| compound | symmetry | case | method | remark | result | observed |
|---|---|---|---|---|---|---|
| HfSnO4 | P2/c | (010)-plane biaxial strain: -3.6% | HSE06@PBE | - | theoretical smallest direct gap 5.086 eV | - |
| Sc2InGaN4 | I4/mmm | (001)-plane biaxial strain: -1.5% | MACE-MPA-0 (machine-learned potential) | - | volume 11.3 Å³/atom | - |
| Ge5SiN8 | R-3m | (10-10)-plane biaxial strain: -2% | MACE-MPA-0 (machine-learned potential) | - | energy relative to the unstrained cell 12.88 meV/atom; mean in-plane stress, positive in tension -10.93 GPa | - |
| P2Se3 | - | 2D slab, uniaxial strain of +2% in the sheet plane, transverse to the shortest primitive vector, no Poisson relaxation | GGA-PBEsol | - | hole mass (harmonic mean over directions) 0.706 m_e; energy relative to the unstrained cell 2.442 meV/atom; uniaxial stress, positive in tension 0.917 N/m | - |
| TaFeSi | Pnma | - | GGA-PBE | - | largest spin moment on one atom 0.000 μB | - |
| diamond-cubic Ge | - | - | r²SCAN | - | volume 22.9 Å³/atom | volume 22.63 Å³/atom (298 K, diffraction) |
| Hf3Nb2Se10 | I4/mmm | - | r²SCAN | - | volume 22.5 Å³/atom | - |
| SnGeSi2O8 | Pm | - | r²SCAN | - | shortest distance from Sn to its first shell of neighbours 1.986 Å; longest distance from Sn to its first shell of neighbours 2.078 Å | - |
| HgBr2 | P4_2/nmc | (001)-plane biaxial strain: -2% | PET-MAD-S 1.6+D3(BJ) (machine-learned potential) | without LO-TO splitting | top optical phonon 168 cm-1 | - |
| HfTiNbN3 | Imm2 | - | GGA-PBEsol | - | longest distance from Hf to its first shell of neighbours 2.200 Å | - |
| HfSn3Se6S2 | - | 2D slab | HSE06@PBE | - | theoretical smallest direct gap 0.956 eV | - |
| SnSi3Ge4 | P3m1 | +1.5% shear, axes [0001] and [1-100] | optB88-vdW | - | density of states within about 0.2 eV of the Fermi level 0.096 states/eV per atom | - |
| K2TaVO6 | Amm2 | (001) biaxial strain, ε∥ = -2.25%, ε⊥ = 0 | GGA-PBEsol | - | mean distance to the nearest neighbour 1.979 Å; shortest distance from K to its first shell of neighbours 2.664 Å; longest distance from K to its first shell of neighbours 2.804 Å | - |
| ZrTi3Si4 | Pm | - | PET-OMAD-S (machine-learned potential) | - | bulk modulus 143 GPa | - |
| PbCaH4 | Pmn2_1 | - | DFT-LDA | - | theoretical band gap 0.00 eV | - |
| Hf2ZrVSe8 | P-3m1 | - | MACE-MPA-0 (machine-learned potential) | doubtful: it includes the strain energy of another functional's geometry | energy of formation -1.13 eV/atom | - |
| LiGaO2 | P6_3/mmc | - | PET-MAD-S 1.6 (machine-learned potential) | - | volume 10.7 Å³/atom | LiGaO2 (Pna21): volume 10.75 Å³/atom (diffraction) |
| 33R-SiC | R3m | ε_[11-20] = +3%, uniaxial | GFN1-xTB (tight binding) | - | hole mass (harmonic mean over directions) 0.870 m_e | unstrained SiC (4H, P63mc): hole mass 1 m_e (300 K) |
| Pb3Ge5 | C222 | - | r²SCAN | - | volume 24.0 Å³/atom | - |
| Ca2AsH | P4/mmm | - | GGA-PBE | - | lowest optical phonon at the zone centre (negative if imaginary) 38.25 cm⁻¹ | - |
| In3GaTe2S2 | P3m1 | (0001)-plane biaxial strain: +0.75% | r²SCAN+D3(BJ) | - | strain normal to the (0001) plane -0.467 % | - |
| MnRuO3 | R3c | - | CHGNet 0.3.0 (machine-learned potential) | - | lowest optical phonon at the zone centre (negative if imaginary) 81.59 cm⁻¹ | - |
| ilmenite-type MnGeO3 | R-3 | - | PBE+U | - | lattice constant a 5.094 Å; lattice constant c 14.56 Å | a = 5.013 Å (ilmenite, high-pressure phase) |
| AlSb | F-43m | at the lattice parameters of GaSb | DFT-LDA | - | shear modulus (Hill average) 32.51 GPa; Young's modulus (Hill average) 83.02 GPa; elastic constant C11 92.07 GPa; elastic constant C12 46.91 GPa; elastic constant C44 41.51 GPa | unstrained AlSb (F-43m): shear modulus 32.5 GPa (isotropic average), C12 43.4 GPa (single crystal, 300 K), C44 41.6 GPa (300 K); unstrained AlSb (ZnS type, F-43m): C11 89.4 GPa (single crystal, adiabatic); unstrained AlSb (zincblende, F-43m): Young's modulus 79.4 GPa (isotropic polycrystal average) |